DFT results

In experiments on MoSi2 (I4/mmm), the formation enthalpy is -131 kJ/mol (298 K, thermochemical tables).
Task: estimate the DFT-r2SCAN result for α-MoSi₂ [I4/mmm].
Answer: formation enthalpy -0.47 eV/atom

Q: What does DFT-r2SCAN give for the (01-12) surface of Ca4Al2Si2O11 [R-3c]?
A: The surface energy γ is 1.29 J/m².